Computed values

compound & symmetry & system & method & remark & result & observed \\
\hline
SnGeSb₄Se₈ & Cm, No. 8 & -1.5% biaxial strain in the (010) plane & r2SCAN meta-GGA & - & strain energy Es 2.183 meV/atom; average of the two in-plane principal stresses (tension taken as positive) -0.803 GPa & - \\
LiSbS₂ & Pmmm, No. 47 & at 8 GPa & DFT-LDA & - & average DOS within approximately ±0.2 eV of the Fermi level 0.384 states/eV per atom; ⟨vF⟩ 5.406 10⁵ m/s & - \\
wurtzite GaSb & P6₃mc, No. 186 & - & CHGNet 0.3.0 (machine-learned potential) & - & atomic volume 29.8 Å^3/atom & - \\
ordered Mg₀.₅Zn₀.₅O & P3m1, No. 156 & +2.4% biaxial strain in the (0001) plane & PET-OMat-S+D3(BJ) (machine-learned potential) & - & lowest zone-center optical phonon frequency (negative if imaginary) 139.7 cm^-1 & - \\
KInH₂S₂ & Pm, No. 6 & - & mBJ & - & calculated energy gap 0.51 eV & - \\
C54-TiSi₂ & - & -2.4% biaxial strain in the (010) plane & r2SCAN meta-GGA & doubtful: it includes the strain energy of another functional's geometry & strain energy Es 15.75 meV/atom & - \\
Mg₂SnGeO₄ & Cm, No. 8 & -2% uniaxial strain along [100] & rev-vdW-DF2 & - & largest Ge–ligand distance in the first coordination shell 2.273 Å; average strain perpendicular to the loading direction 0.605 % & - \\
Lu₄Y₂O₉ & R3, No. 146 & - & r2SCAN meta-GGA & doubtful: it includes the strain energy of another functional's geometry & formation energy per atom -3.80 eV atom⁻¹ & - \\
TaMoCo6 & P4/mmm & +4.5% biaxial strain in the (001) plane & EAM (force field) & - & strain energy Es 6.472 meV/atom; average of the two in-plane principal stresses (tension taken as positive) 1.564 GPa & - \\
Li₂NbBiO₆ & R3, No. 146 & +3.6% biaxial strain in the (0001) plane & DFT (PBE) & - & unit-cell edge length a 5.599 Å; c 14.48 Å; theoretical density 5.219 g/cm^3; mean nearest-neighbor separation 2.063 Å; shortest Li–X distance (X in the first shell) 2.179 Å; largest Li–ligand distance in the first coordination shell 2.418 Å & - \\
Pb₂ZrSnSe₆ & Cm, No. 8 & - & rSCAN & - & CBM effective mass 0.62 mₑ & - \\
Li₂CoCl₄ & Cmmm, No. 65 & -4.5% biaxial strain in the (001) plane & DFT (PBE) & doubtful & mh* (harmonic average over directions) 6.322 mₑ & - \\
B₃N₂Sb & C2/m, No. 12 & - & PET-OMat-S (machine-learned potential) & doubtful: it includes the strain energy of another functional's geometry & formation energy per atom -0.26 eV atom⁻¹ & - \\
ScLaO₃ & R32, No. 155 & - & SevenNet-l3i5 (machine-learned potential) & - & atomic volume 14.6 Å^3/atom & ScLaO3 (Pnma): volume 13.31 Å³/atom (diffraction) \\
CdSnO₂ & P4/nmm, No. 129 & at 1 GPa & rev-vdW-DF2 & - & atomic volume 16.0 Å^3/atom & - \\
CoAg₂Al₃ & P3m1, No. 156 & - & MACE-MPA-0 (machine-learned potential) & - & stiffness matrix element C44 32.61 GPa; ν_VRH 0.336; longitudinal wave speed cL in a polycrystal 4.849 km s⁻¹; vt (polycrystal) 2.408 km s⁻¹; Debye temperature from elastic wave velocities 324.6 K & - \\
Cu₃PS₄ & Pm, No. 6 & +1.6% biaxial strain in the (001) plane & r2SCAN meta-GGA & - & calculated energy gap 0.00 eV & - \\
Y2Mn2O7 & Fd-3m & - & r2SCAN meta-GGA & - & highest spin moment of any atom 2.970 μB & - \\
ordered Ge₀.₅Si₀.₅O₂ & Cmmm, No. 65 & on the lattice of SnSiO4 & DFT (PBEsol) & without LO-TO splitting & highest optical phonon frequency at Γ 710 cm^-1 & - \\
Hf₂Ti₂Si₃Ge & Pm, No. 6 & - & DFT (PBE) & - & atomic volume 16.4 Å^3/atom & - \\
NiHI & P6₃/mmc, No. 194 & - & DFT (PBE) & - & atomic volume 18.2 Å^3/atom & - \\
B1 InP & - & - & PET-OMat-S (machine-learned potential) & - & B0 70 GPa & bulk modulus 130 GPa (NaCl, high-pressure phase, extrapolated to zero pressure, ADXD) \\
GaS & - & sheet & PBE+D4 & - & formation energy per atom -0.66 eV atom⁻¹ & - \\
Zr3O & R-3c & - & DFT (PBE) & - & unit-cell edge length a 5.659 Å; c 15.63 Å; theoretical density 6.659 g/cm^3; mean nearest-neighbor separation 2.275 Å; minimum pair distance r_min around Zr sites 2.275 Å & a = 5.63, c = 15.592 Å (diffraction) \\